Relaxed structures from a DFT study of interstitial Ru in Bi2Te3 (R-3m)

They can include metastable forms and reference structures, such as a clean host or a free molecule. Learned potentials proposed many of the starting structures, and made any amorphous part.

A periodic cell (Bi20RuTe30, atomic moments summing to 1.6 μB), relaxed in r2SCAN+rVV10 with forces of up to 0.17 eV/Å left:
51
Lattice="-10.9873 3.8061 0 -2.1975 6.3435 -10.4599 -2.1975 -8.8809 -10.4599" pbc="T T T"
Ru -6.545 -1.25 -19.319
Bi -13.193 0.027 -18.835
Bi -8.891 0.139 -18.842
Te -11.01 -1.293 -17.095
Te -13.141 2.47 -17.013
Te -6.621 -1.278 -16.784
Te -4.335 -2.536 -14.272
Te -13.132 -2.445 -14.308
Te -6.52 1.355 -14.262
Te -8.774 -2.476 -14.212
Te -10.919 1.325 -14.214
Te -13.132 5.149 -14.248
Bi -6.528 3.848 -12.559
Bi -10.983 -3.76 -12.495
Bi -6.572 -3.797 -12.536
Bi -13.14 0.006 -12.521
Bi -8.748 0.044 -12.458
Bi -4.369 0.02 -12.513
Bi -10.948 3.855 -12.49
Bi -13.163 7.655 -12.53
Te -8.847 -5.003 -10.515
Te -10.881 -1.206 -10.488
Te -4.359 2.461 -10.549
Te -8.725 2.598 -10.47
Te -10.958 6.404 -10.469
Te -2.281 -8.8 -10.44
Te -4.366 -5.127 -10.418
Te -6.544 -1.284 -10.432
Te -13.155 2.546 -10.445
Te -6.468 6.426 -10.433
Bi -4.357 -2.523 -8.364
Bi -10.956 1.296 -8.406
Bi -6.573 1.272 -8.416
Bi -2.144 1.275 -8.415
Bi -4.372 4.909 -8.419
Bi -8.73 5.131 -8.42
Bi -2.023 -6.238 -8.307
Bi -8.757 -2.522 -8.344
Te -4.374 -0.005 -6.667
Te -10.94 3.813 -6.685
Te -6.561 -3.768 -6.565
Te -2.167 -3.736 -6.579
Te -8.775 -0.006 -6.643
Te -6.629 3.789 -6.643
Te -2.166 3.771 -6.622
Te -2.125 -1.198 -3.874
Te -4.385 2.612 -3.876
Te -6.544 -1.195 -3.799
Te -8.736 2.609 -3.791
Bi -2.175 1.317 -2.194
Bi -6.561 1.333 -2.066

A periodic cell (Bi20RuTe30, atomic moments summing to 1.6 μB), relaxed in r2SCAN+rVV10 with forces of up to 0.16 eV/Å left:
51
Lattice="-10.9873 3.8061 0 -2.1975 6.3435 -10.4599 -2.1975 -8.8809 -10.4599" pbc="T T T"
Bi -13.167 -0.124 -19.004
Bi -8.816 0.014 -18.887
Te -11.014 -1.317 -17.168
Te -6.631 -1.305 -17.153
Te -13.275 2.488 -17.006
Te -13.163 -2.472 -14.31
Te -8.757 -2.486 -14.306
Te -4.403 -2.497 -14.279
Te -10.961 1.313 -14.313
Te -6.575 1.305 -14.253
Te -13.166 5.111 -14.277
Te -8.701 5.087 -14.241
Bi -6.606 -3.833 -12.579
Bi -8.782 0.015 -12.558
Bi -10.932 3.778 -12.592
Bi -13.164 7.69 -12.555
Bi -10.984 -3.741 -12.545
Bi -4.429 -0.054 -12.46
Bi -13.193 0.017 -12.53
Bi -6.57 3.789 -12.47
Te -8.796 -5.063 -10.523
Te -4.38 -5.088 -10.489
Te -6.606 -1.301 -10.478
Te -11.007 -1.247 -10.499
Te -13.172 2.545 -10.501
Te -8.778 2.518 -10.473
Te -4.332 2.527 -10.461
Te -10.961 6.364 -10.457
Te -6.578 6.353 -10.48
Bi -4.476 -2.541 -8.533
Bi -2.193 -6.375 -8.42
Bi -2.17 1.21 -8.386
Bi -6.55 1.284 -8.442
Bi -8.78 5.012 -8.426
Bi -4.376 5.073 -8.445
Bi -8.943 -2.493 -8.281
Bi -11.011 1.135 -8.274
Te -6.621 -3.82 -6.688
Te -4.394 -0.075 -6.71
Te -6.567 3.776 -6.69
Te -2.186 3.772 -6.7
Te -2.25 -3.921 -6.59
Te -10.973 3.739 -6.634
Ru -10.697 -1.155 -6.478
Te -8.515 0.128 -6.285
Te -4.364 2.561 -3.869
Te -2.169 -1.229 -3.827
Te -8.744 2.627 -3.837
Bi -2.191 1.282 -2.113
Bi -6.568 1.34 -2.047
Te -10.97 3.819 -0.056

A periodic cell (Bi38RuTe57, charge -2), relaxed in r2SCAN+rVV10:
96
Lattice="-4.3949 10.1496 -10.4599 -15.3822 3.8061 0 -4.3949 12.687 10.4599" pbc="T T T"
Bi -17.682 12.569 -8.583
Bi -13.111 12.578 -8.505
Bi -8.783 12.603 -8.379
Ru -15.428 13.864 -8.191
Te -15.354 11.441 -6.698
Te -6.522 11.365 -6.732
Te -17.485 15.14 -6.69
Te -13.239 15.138 -6.693
Te -8.78 15.168 -6.732
Te -4.469 7.522 -6.603
Te -10.779 11.287 -6.591
Te -6.483 6.37 -3.773
Te -6.583 13.899 -3.753
Te -17.543 17.705 -3.755
Te -8.778 17.752 -3.755
Te -10.953 6.355 -3.737
Te -13.149 10.136 -3.725
Te -8.727 10.111 -3.707
Te -17.547 10.159 -3.733
Te -4.365 10.167 -3.713
Te -15.36 13.925 -3.717
Te -10.962 13.935 -3.717
Te -13.17 17.758 -3.73
Bi -13.162 5.09 -2.061
Bi -6.531 16.476 -2.098
Bi -17.569 20.277 -2.094
Bi -8.748 20.308 -2.067
Bi -8.707 5.096 -2.04
Bi -4.347 5.071 -2.008
Bi -6.538 8.838 -2.018
Bi -15.366 8.854 -2.034
Bi -10.944 8.866 -2.025
Bi -17.551 12.663 -2.017
Bi -13.155 12.655 -2.027
Bi -8.738 12.667 -2.022
Bi -19.753 16.491 -2.013
Bi -15.355 16.49 -2.032
Bi -10.947 16.481 -2.036
Bi -13.151 20.304 -2.022
Te -10.958 3.781 -0.32
Te -21.951 22.769 -0.082
Te -17.583 22.789 -0.065
Te -6.548 3.821 -0.004
Te -2.145 3.771 -0.01
Te -13.168 7.594 -0.028
Te -8.738 7.597 0.006
Te -4.367 7.577 0.038
Te -15.366 11.399 0.005
Te -10.964 11.391 0.014
Te -6.557 11.411 0.004
Te -17.574 15.214 0.002
Te -13.17 15.194 -0.016
Te -8.771 15.217 -0.02
Te -15.37 19.015 -0.028
Te -10.961 19.016 -0.019
Te -19.753 19.051 -0.034
Te -13.152 22.817 -0.008
Bi -10.996 6.384 2.002
Bi -17.576 10.083 2.013
Bi -4.414 10.103 2.025
Bi -15.401 13.922 2.011
Bi -10.977 13.942 1.993
Bi -6.58 13.951 1.987
Bi -13.201 17.728 1.973
Bi -17.59 17.754 1.996
Bi -15.292 6.271 2.071
Bi -6.662 6.264 2.074
Bi -13.138 10.129 2.085
Bi -8.827 10.13 2.094
Bi -8.802 17.769 2.071
Bi -10.947 21.497 2.071
Bi -19.778 21.618 2.055
Bi -15.351 21.579 2.052
Te -15.343 8.814 3.728
Te -6.59 8.836 3.741
Te -17.565 12.635 3.716
Te -13.179 12.698 3.708
Te -8.748 12.714 3.707
Te -19.765 16.479 3.7
Te -15.382 16.477 3.695
Te -11.002 16.463 3.7
Te -6.575 16.492 3.713
Te -13.18 20.233 3.7
Te -17.573 20.296 3.705
Te -10.96 9.077 3.888
Te -15.356 11.308 6.625
Te -6.581 11.419 6.715
Te -10.95 11.454 6.733
Te -17.568 15.234 6.688
Te -13.146 15.236 6.726
Te -8.798 15.25 6.722
Te -19.82 19.083 6.66
Bi -15.343 13.932 8.375
Bi -6.552 13.989 8.386
Bi -10.944 13.956 8.451
Te -4.402 12.687 10.395

A periodic cell (Bi20RuTe30, charge -2), relaxed in r2SCAN+rVV10 with forces of up to 0.15 eV/Å left:
51
Lattice="-10.9873 3.8061 0 -2.1975 6.3435 -10.4599 -2.1975 -8.8809 -10.4599" pbc="T T T"
Bi -13.245 -0.014 -18.884
Bi -8.803 -0.001 -18.873
Te -11.045 -1.267 -17.125
Te -6.622 -1.267 -17.138
Te -13.285 2.495 -17.085
Te -8.781 2.491 -17.086
Te -13.217 -2.477 -14.278
Te -8.779 -2.506 -14.348
Te -4.399 -2.464 -14.265
Te -11.013 1.311 -14.317
Te -8.773 5.014 -14.267
Te -6.566 1.301 -14.226
Te -13.163 5.122 -14.208
Bi -11.009 -3.792 -12.561
Bi -6.619 -3.764 -12.54
Bi -8.813 -0.067 -12.521
Bi -13.194 0.024 -12.546
Bi -4.379 0.013 -12.452
Bi -10.985 3.762 -12.508
Bi -6.624 3.755 -12.474
Bi -13.217 7.596 -12.434
Te -8.823 -5.169 -10.576
Te -2.22 -8.851 -10.483
Te -4.419 -5.063 -10.49
Te -11.006 -1.272 -10.527
Te -6.591 -1.299 -10.531
Te -2.215 -1.265 -10.444
Te -8.811 2.505 -10.379
Te -4.401 2.53 -10.42
Te -11.005 6.314 -10.422
Te -6.643 6.344 -10.438
Ru -8.782 -0.228 -9.215
Bi -8.812 -2.745 -8.46
Bi -2.201 -6.353 -8.416
Bi -4.397 -2.587 -8.396
Bi -4.483 5.061 -8.382
Bi -2.218 1.219 -8.314
Bi -10.949 1.253 -8.268
Bi -8.827 5.054 -8.317
Bi -6.646 1.236 -8.197
Te -2.242 -3.917 -6.635
Te -4.388 -0.165 -6.572
Te -2.273 3.778 -6.647
Te -8.823 0.062 -6.467
Te -11.023 3.895 -6.491
Te -6.632 3.98 -6.502
Te -2.2 -1.263 -3.75
Te -8.801 2.565 -3.816
Te -4.428 2.554 -3.832
Bi -6.644 1.275 -2.08
Bi -2.263 1.27 -2.058

A periodic cell (Bi20RuTe30, charge -2), relaxed in r2SCAN+rVV10 with forces of up to 0.12 eV/Å left:
51
Lattice="-10.9873 3.8061 0 -2.1975 6.3435 -10.4599 -2.1975 -8.8809 -10.4599" pbc="T T T"
Bi -13.191 -0.024 -18.876
Bi -8.803 -0.011 -18.883
Te -11.113 -1.344 -17.076
Te -6.56 -1.302 -17.105
Te -13.219 2.419 -17.11
Te -8.83 2.524 -17.028
Te -13.189 -2.484 -14.291
Te -8.812 -2.462 -14.334
Te -4.361 -2.484 -14.256
Te -10.961 1.333 -14.259
Te -6.563 1.262 -14.261
Te -13.137 5.104 -14.245
Bi -10.979 -3.767 -12.575
Bi -6.594 -3.834 -12.498
Bi -13.168 0.016 -12.506
Bi -8.794 -0.01 -12.534
Bi -4.389 -0.017 -12.506
Bi -10.981 3.809 -12.484
Bi -6.603 3.824 -12.509
Bi -13.201 7.627 -12.525
Te -4.331 -5.109 -10.553
Te -8.795 -5.08 -10.542
Te -10.993 -1.262 -10.489
Te -6.604 -1.188 -10.459
Te -13.16 2.535 -10.46
Te -4.393 2.548 -10.457
Te -6.617 6.32 -10.513
Te -10.977 6.358 -10.489
Te -8.79 2.521 -10.441
Ru -6.514 -3.815 -9.429
Bi -2.171 -6.384 -8.39
Bi -8.748 -2.536 -8.359
Bi -2.245 1.242 -8.4
Bi -6.597 1.28 -8.353
Bi -8.813 5.089 -8.409
Bi -4.4 5.102 -8.42
Bi -4.384 -2.519 -8.31
Bi -10.976 1.216 -8.337
Te -11.035 3.753 -6.657
Te -2.22 3.795 -6.691
Te -2.162 -3.956 -6.594
Te -8.772 0.046 -6.554
Te -6.614 3.822 -6.65
Te -4.431 0.127 -6.545
Te -4.354 2.555 -3.891
Te -6.55 -1.25 -3.826
Te -2.203 -1.253 -3.826
Te -8.784 2.593 -3.837
Bi -6.577 1.293 -2.122
Bi -2.211 1.298 -2.08
Te -10.987 3.817 -0.041

A periodic cell (Bi20RuTe30, charge +3, atomic moments summing to 0.9 μB), relaxed in r2SCAN+rVV10 with forces of up to 0.18 eV/Å left:
51
Lattice="-10.9873 3.8061 0 -2.1975 6.3435 -10.4599 -2.1975 -8.8809 -10.4599" pbc="T T T"
Te -15.346 1.241 -20.849
Bi -13.066 0.017 -18.849
Bi -8.725 0.01 -18.77
Te -10.965 -1.288 -17.06
Te -6.593 -1.329 -17.092
Te -13.163 2.492 -17.103
Te -13.295 -2.615 -14.297
Te -4.368 -2.455 -14.305
Te -10.97 1.296 -14.309
Te -6.59 1.354 -14.311
Te -13.168 5.173 -14.323
Te -8.77 -2.503 -14.249
Bi -4.393 0.088 -12.59
Bi -11.039 3.837 -12.64
Bi -6.679 3.831 -12.564
Bi -10.923 -3.889 -12.526
Bi -6.523 -3.656 -12.491
Bi -8.793 0.039 -12.521
Bi -13.205 0.088 -12.544
Bi -13.095 7.656 -12.488
Te -13.196 2.478 -10.588
Te -4.407 2.599 -10.553
Te -10.941 6.379 -10.573
Te -8.812 -5.068 -10.483
Te -6.556 -1.29 -10.523
Te -8.753 2.556 -10.468
Te -4.373 -4.985 -10.372
Te -11.001 -1.224 -10.442
Te -6.619 6.335 -10.357
Bi -2.216 1.25 -8.597
Bi -11.042 1.148 -8.485
Bi -4.47 5.063 -8.458
Bi -2.183 -6.385 -8.359
Bi -4.346 -2.553 -8.375
Bi -8.763 -2.541 -8.438
Bi -6.64 1.381 -8.45
Bi -8.786 5.152 -8.338
Te -8.796 -0.002 -6.722
Te -2.21 3.611 -6.702
Te -11.156 3.846 -6.683
Te -6.592 -3.791 -6.639
Te -2.202 -3.844 -6.638
Te -4.286 0.089 -6.637
Te -6.635 3.788 -6.643
Ru -2.183 1.263 -5.266
Te -6.6 -1.215 -3.883
Te -2.172 -1.03 -3.766
Te -4.191 2.494 -3.799
Te -8.719 2.572 -3.845
Bi -6.571 1.224 -2.14
Bi -2.143 1.348 -1.826

A periodic cell (Bi38RuTe57, charge +3, atomic moments summing to 0.9 μB), relaxed in r2SCAN+rVV10:
96
Lattice="-4.3949 10.1496 -10.4599 -15.3822 3.8061 0 -4.3949 12.687 10.4599" pbc="T T T"
Te -19.736 13.918 -10.369
Bi -17.576 12.637 -8.363
Bi -13.171 12.676 -8.414
Bi -8.796 12.677 -8.378
Te -4.391 7.549 -6.707
Te -15.352 11.361 -6.717
Te -11.016 11.413 -6.695
Te -6.596 11.401 -6.686
Te -17.568 15.191 -6.694
Te -13.214 15.199 -6.732
Te -8.796 15.199 -6.686
Te -4.398 10.144 -3.767
Te -11.011 13.965 -3.751
Te -6.602 13.95 -3.763
Te -17.563 17.739 -3.758
Te -10.983 6.335 -3.695
Te -6.571 6.287 -3.735
Te -13.199 10.138 -3.701
Te -8.831 10.122 -3.748
Te -17.582 10.203 -3.732
Te -15.366 13.951 -3.72
Te -13.224 17.797 -3.736
Te -8.801 17.796 -3.74
Bi -6.588 8.854 -2.104
Bi -8.804 12.672 -2.089
Bi -19.784 16.474 -2.078
Bi -11 16.518 -2.082
Bi -6.598 16.491 -2.078
Bi -17.605 20.276 -2.085
Bi -13.261 20.325 -2.06
Bi -13.127 5.014 -2.02
Bi -8.751 5.051 -2.011
Bi -4.31 5.102 -2.041
Bi -15.408 8.948 -2.01
Bi -10.995 8.882 -1.988
Bi -17.568 12.742 -2.021
Bi -13.147 12.681 -2.014
Bi -15.404 16.477 -2.044
Bi -8.674 20.307 -1.998
Te -6.597 11.337 -0.09
Te -8.843 15.238 -0.082
Te -19.754 19.05 -0.065
Te -11.038 3.816 -0.03
Te -6.582 3.765 -0.009
Te -13.223 7.587 -0.009
Te -4.397 7.595 0.006
Te -15.405 11.364 -0.042
Te -10.961 11.419 0.02
Te -17.599 15.243 0.019
Te -13.143 15.191 0.04
Te -15.409 19.043 0.001
Te -10.969 19.009 0.035
Te -22.001 22.829 -0.018
Te -17.563 22.795 0.009
Te -2.203 3.857 0.095
Te -8.776 7.638 0.05
Te -13.212 22.788 0.078
Bi -6.641 13.91 1.695
Bi -11.038 6.323 2.022
Bi -6.616 6.262 2.037
Bi -13.185 10.125 2
Bi -8.772 10.056 2.022
Bi -4.484 10.063 2.016
Bi -15.427 13.949 2.021
Bi -11.051 13.994 2.028
Bi -8.917 17.73 2.003
Bi -17.593 17.8 2.039
Bi -13.213 17.764 2.029
Bi -15.379 6.335 2.098
Bi -17.589 10.146 2.117
Bi -19.718 21.509 2.072
Bi -10.987 21.546 2.092
Bi -15.365 21.561 2.096
Te -6.596 8.801 3.739
Te -10.984 8.864 3.711
Te -17.61 12.715 3.738
Te -13.194 12.671 3.705
Te -8.592 12.78 3.738
Te -6.614 16.229 3.697
Te -15.422 16.467 3.711
Te -19.99 16.578 3.713
Te -15.349 8.884 3.764
Te -11.037 16.492 3.75
Te -17.572 20.282 3.785
Te -13.193 20.258 3.776
Ru -6.589 13.943 5.233
Te -15.382 11.434 6.697
Te -11.004 11.41 6.688
Te -17.541 15.199 6.72
Te -19.978 18.914 6.734
Te -6.584 11.652 6.771
Te -8.593 15.107 6.757
Te -13.158 15.217 6.762
Bi -15.366 13.926 8.445
Bi -10.991 13.889 8.445
Bi -6.548 13.968 8.778

A periodic cell (Bi20RuTe30, charge +3, net moment 1 μB), relaxed in HSE06:
51
Lattice="-10.9873 3.8061 0 -2.1975 6.3435 -10.4599 -2.1975 -8.8809 -10.4599" pbc="T T T"
Bi -13.161 -0.009 -18.889
Bi -8.741 -0.011 -18.806
Te -13.2 2.535 -17.2
Te -10.985 -1.255 -17.105
Te -6.599 -1.322 -17.118
Te -13.18 -2.509 -14.296
Te -8.806 -2.449 -14.293
Te -4.382 -2.43 -14.294
Te -11.007 1.328 -14.339
Te -13.106 5.114 -14.273
Te -6.57 1.534 -14.204
Te -8.582 5.029 -14.244
Bi -6.601 -3.713 -12.591
Bi -13.247 0.031 -12.643
Bi -8.895 0.029 -12.582
Bi -10.964 3.753 -12.61
Bi -11.005 -3.758 -12.512
Bi -4.305 0.058 -12.498
Bi -13.104 7.524 -12.492
Bi -6.55 3.88 -12.257
Te -4.41 -5.139 -10.588
Te -6.623 -1.196 -10.569
Te -13.145 2.585 -10.588
Te -8.76 -5.086 -10.513
Te -10.952 -1.238 -10.467
Te -11.016 6.353 -10.476
Te -2.221 -8.832 -10.43
Te -8.825 2.531 -10.353
Te -4.359 2.508 -10.373
Te -6.569 6.448 -10.355
Bi -4.431 -2.564 -8.683
Bi -2.263 -6.461 -8.472
Bi -8.867 -2.408 -8.452
Bi -6.674 1.251 -8.446
Bi -2.087 1.279 -8.363
Bi -4.378 5.021 -8.35
Bi -11.004 1.363 -8.335
Bi -8.722 5.085 -8.299
Te -6.468 -3.672 -6.654
Te -2.4 -3.72 -6.699
Te -4.411 -0.223 -6.735
Te -8.862 0.001 -6.672
Te -6.597 3.74 -6.647
Te -10.962 3.786 -6.605
Te -2.175 3.755 -6.649
Ru -4.392 -2.521 -5.24
Te -2.317 -1.364 -3.828
Te -4.382 2.632 -3.82
Te -8.767 2.58 -3.741
Bi -2.238 1.323 -2.131
Bi -6.52 1.427 -2.007

A periodic cell (Bi20RuTe30, charge +2), relaxed in HSE06 with forces of up to 0.15 eV/Å left:
51
Lattice="-10.9873 3.8061 0 -2.1975 6.3435 -10.4599 -2.1975 -8.8809 -10.4599" pbc="T T T"
Te -4.392 -2.501 -20.871
Bi -8.73 -0.104 -18.889
Bi -13.147 -0.039 -18.878
Te -13.177 2.499 -17.167
Te -6.588 -1.385 -17.146
Te -10.965 -1.306 -17.125
Te -13.147 -2.52 -14.275
Te -8.775 -2.483 -14.277
Te -4.35 -2.474 -14.273
Te -10.958 1.325 -14.313
Te -6.544 1.347 -14.347
Te -13.115 5.106 -14.275
Bi -6.566 -3.745 -12.576
Bi -13.188 0.02 -12.608
Bi -8.826 0.016 -12.569
Bi -10.94 3.766 -12.595
Bi -6.577 3.825 -12.561
Bi -10.978 -3.777 -12.508
Bi -4.324 0.052 -12.491
Bi -13.146 7.529 -12.527
Te -4.377 -5.154 -10.566
Te -13.144 2.557 -10.575
Te -8.742 -5.117 -10.494
Te -6.6 -1.234 -10.543
Te -11.016 6.34 -10.46
Te -10.915 -1.281 -10.448
Te -8.806 2.495 -10.383
Te -4.377 2.485 -10.433
Te -6.553 6.397 -10.388
Bi -4.406 -2.575 -8.589
Bi -6.642 1.221 -8.454
Bi -2.222 -6.462 -8.436
Bi -8.796 -2.454 -8.372
Bi -2.116 1.246 -8.399
Bi -10.994 1.316 -8.395
Bi -4.367 4.99 -8.371
Bi -8.741 5.046 -8.33
Te -4.404 -0.24 -6.694
Te -8.845 -0.005 -6.674
Te -6.593 3.714 -6.671
Te -2.174 3.716 -6.662
Te -10.959 3.755 -6.654
Te -6.426 -3.72 -6.604
Te -2.387 -3.734 -6.649
Ru -4.395 -2.547 -5.101
Te -6.475 -1.258 -3.882
Te -2.242 -1.317 -3.881
Te -4.363 2.601 -3.792
Te -8.754 2.566 -3.738
Bi -2.204 1.32 -2.08
Bi -6.521 1.387 -1.998

A periodic cell (Bi20RuTe30, charge +1, net moment 1 μB), relaxed in HSE06:
51
Lattice="-10.9873 3.8061 0 -2.1975 6.3435 -10.4599 -2.1975 -8.8809 -10.4599" pbc="T T T"
Bi -8.729 -0.098 -18.891
Bi -13.156 -0.036 -18.884
Te -13.183 2.496 -17.166
Te -6.588 -1.374 -17.145
Te -10.973 -1.306 -17.144
Te -13.148 -2.52 -14.262
Te -8.769 -2.487 -14.259
Te -4.348 -2.478 -14.261
Te -10.938 1.332 -14.29
Te -6.552 1.285 -14.343
Te -13.128 5.111 -14.264
Bi -6.569 -3.765 -12.554
Bi -13.17 0.028 -12.584
Bi -8.805 0.007 -12.551
Bi -10.926 3.794 -12.573
Bi -6.598 3.795 -12.605
Bi -10.975 -3.786 -12.504
Bi -4.354 0.037 -12.513
Bi -13.161 7.543 -12.523
Te -4.37 -5.139 -10.553
Te -8.748 -5.1 -10.487
Te -6.605 -1.242 -10.517
Te -13.145 2.545 -10.55
Te -11.002 6.35 -10.484
Te -2.198 -8.849 -10.433
Te -10.922 -1.285 -10.436
Te -8.803 2.512 -10.403
Te -4.374 2.496 -10.448
Te -6.559 6.395 -10.395
Bi -4.396 -2.573 -8.563
Bi -2.205 -6.437 -8.422
Bi -8.773 -2.467 -8.369
Bi -6.595 1.229 -8.439
Bi -2.163 1.241 -8.412
Bi -10.991 1.297 -8.411
Bi -8.761 5.037 -8.36
Bi -4.367 5.01 -8.395
Te -2.374 -3.744 -6.654
Te -4.388 -0.197 -6.698
Te -8.825 -0.008 -6.684
Te -6.592 3.73 -6.684
Te -2.183 3.722 -6.681
Te -10.977 3.752 -6.675
Te -6.424 -3.732 -6.583
Ru -4.391 -2.57 -5.056
Te -2.232 -1.299 -3.886
Te -6.509 -1.234 -3.889
Te -4.358 2.605 -3.8
Te -8.749 2.566 -3.742
Bi -2.206 1.31 -2.086
Bi -6.535 1.361 -2.017

A periodic cell (Bi20RuTe30, net moment 2 μB), relaxed in HSE06 with forces of up to 0.11 eV/Å left:
51
Lattice="-10.9873 3.8061 0 -2.1975 6.3435 -10.4599 -2.1975 -8.8809 -10.4599" pbc="T T T"
Bi -13.18 -0.023 -18.878
Bi -8.754 -0.04 -18.869
Te -13.204 2.501 -17.172
Te -10.99 -1.289 -17.143
Te -6.603 -1.335 -17.143
Te -8.739 2.544 -17.022
Te -10.975 1.325 -14.251
Te -6.56 1.358 -14.324
Te -13.179 -2.513 -14.244
Te -8.775 -2.474 -14.244
Te -4.363 -2.474 -14.234
Te -13.144 5.122 -14.243
Bi -6.581 3.835 -12.57
Bi -10.99 -3.781 -12.507
Bi -6.586 -3.764 -12.521
Bi -13.176 0.014 -12.543
Bi -8.794 0.024 -12.526
Bi -4.369 0.042 -12.504
Bi -10.985 3.806 -12.518
Bi -13.2 7.607 -12.538
Te -8.783 -5.098 -10.484
Te -4.394 -5.103 -10.512
Te -10.951 -1.273 -10.457
Te -6.596 -1.249 -10.483
Te -13.176 2.55 -10.509
Te -11.018 6.35 -10.47
Te -2.2 -8.857 -10.445
Te -8.791 2.528 -10.415
Te -4.382 2.52 -10.442
Te -6.588 6.372 -10.414
Bi -2.213 -6.391 -8.42
Bi -8.77 -2.531 -8.395
Bi -6.612 1.228 -8.425
Bi -2.188 1.243 -8.397
Bi -10.985 1.27 -8.402
Bi -4.395 5.035 -8.404
Bi -8.795 5.064 -8.384
Bi -4.394 -2.565 -8.338
Te -8.822 -0.047 -6.684
Te -10.996 3.749 -6.672
Te -6.617 3.746 -6.695
Te -2.207 3.744 -6.682
Te -2.254 -3.812 -6.613
Te -4.422 -0.073 -6.595
Ru -4.383 -2.539 -5.251
Te -6.519 -1.275 -3.85
Te -2.25 -1.277 -3.908
Te -8.764 2.576 -3.757
Te -4.377 2.608 -3.782
Bi -6.572 1.312 -2.052
Bi -2.228 1.314 -2.055

A periodic cell (Bi20RuTe30, charge -1, net moment 1 μB), relaxed in HSE06:
51
Lattice="-10.9873 3.8061 0 -2.1975 6.3435 -10.4599 -2.1975 -8.8809 -10.4599" pbc="T T T"
Bi -13.187 -0.06 -18.885
Bi -8.762 0.053 -18.891
Te -10.981 -1.303 -17.184
Te -6.604 -1.306 -17.189
Te -13.222 2.493 -17.219
Te -13.158 -2.478 -14.271
Te -8.774 -2.499 -14.274
Te -4.403 -2.474 -14.292
Te -10.958 1.326 -14.282
Te -13.152 5.109 -14.277
Te -6.626 1.317 -14.245
Te -8.761 5.113 -14.221
Bi -13.185 0.07 -12.574
Bi -13.18 7.58 -12.582
Bi -6.59 -3.789 -12.538
Bi -10.982 -3.723 -12.492
Bi -8.789 -0.023 -12.535
Bi -4.419 0.015 -12.538
Bi -10.955 3.809 -12.537
Bi -6.618 3.767 -12.422
Te -2.247 -1.266 -10.57
Te -2.198 -8.856 -10.459
Te -8.788 -5.052 -10.476
Te -4.391 -5.062 -10.533
Te -11.013 -1.25 -10.511
Te -6.585 -1.26 -10.498
Te -8.818 2.508 -10.453
Te -4.388 2.517 -10.479
Te -10.998 6.336 -10.49
Te -6.58 6.326 -10.439
Bi -2.193 -6.442 -8.551
Bi -6.654 1.214 -8.477
Bi -8.77 5.081 -8.458
Bi -8.781 -2.503 -8.411
Bi -4.39 5.013 -8.385
Bi -2.189 1.068 -8.263
Bi -11.259 1.351 -8.254
Bi -4.144 -2.455 -8.246
Te -6.58 -3.799 -6.712
Te -8.865 -0.002 -6.705
Te -6.628 3.742 -6.731
Te -2.19 3.74 -6.683
Ru -2.117 -1.299 -6.481
Te -4.444 0.055 -6.464
Te -2.235 -4.003 -6.445
Te -10.902 3.895 -6.375
Te -2.231 -1.261 -3.8
Te -8.752 2.559 -3.76
Te -4.379 2.588 -3.78
Bi -2.19 1.355 -2.062
Bi -6.613 1.269 -2.025

A periodic cell (Bi20RuTe30, charge -2), relaxed in HSE06:
51
Lattice="-10.9873 3.8061 0 -2.1975 6.3435 -10.4599 -2.1975 -8.8809 -10.4599" pbc="T T T"
Bi -13.216 -0.056 -18.891
Bi -8.755 0.062 -18.894
Te -10.99 -1.299 -17.199
Te -6.608 -1.304 -17.181
Te -13.217 2.502 -17.211
Te -13.153 -2.493 -14.272
Te -8.776 -2.507 -14.264
Te -4.404 -2.483 -14.299
Te -10.965 1.321 -14.283
Te -6.632 1.304 -14.256
Te -13.143 5.109 -14.267
Te -8.77 5.103 -14.232
Bi -13.184 0.061 -12.576
Bi -13.191 7.612 -12.581
Bi -6.584 -3.791 -12.531
Bi -10.989 -3.713 -12.467
Bi -8.78 -0.018 -12.524
Bi -4.406 0.012 -12.536
Bi -10.952 3.806 -12.53
Bi -6.607 3.762 -12.431
Te -2.251 -1.274 -10.597
Te -2.2 -8.856 -10.461
Te -8.787 -5.058 -10.477
Te -4.384 -5.07 -10.539
Te -6.607 -1.25 -10.521
Te -11.013 -1.243 -10.509
Te -8.787 2.53 -10.487
Te -4.391 2.515 -10.502
Te -11.001 6.347 -10.513
Te -6.568 6.329 -10.447
Bi -2.179 -6.346 -8.483
Bi -6.652 1.23 -8.486
Bi -8.787 5.106 -8.487
Bi -8.77 -2.495 -8.403
Bi -4.375 5.029 -8.394
Bi -4.136 -2.412 -8.215
Bi -2.197 0.962 -8.204
Bi -11.247 1.416 -8.208
Te -6.639 3.753 -6.757
Te -6.593 -3.82 -6.699
Te -8.846 -0.014 -6.692
Te -2.194 3.731 -6.681
Ru -2.152 -1.349 -6.503
Te -4.485 0.015 -6.465
Te -2.238 -4.008 -6.378
Te -10.858 3.822 -6.43
Te -2.226 -1.238 -3.842
Te -8.738 2.564 -3.751
Te -4.378 2.594 -3.781
Bi -2.193 1.347 -2.062
Bi -6.623 1.259 -2.024
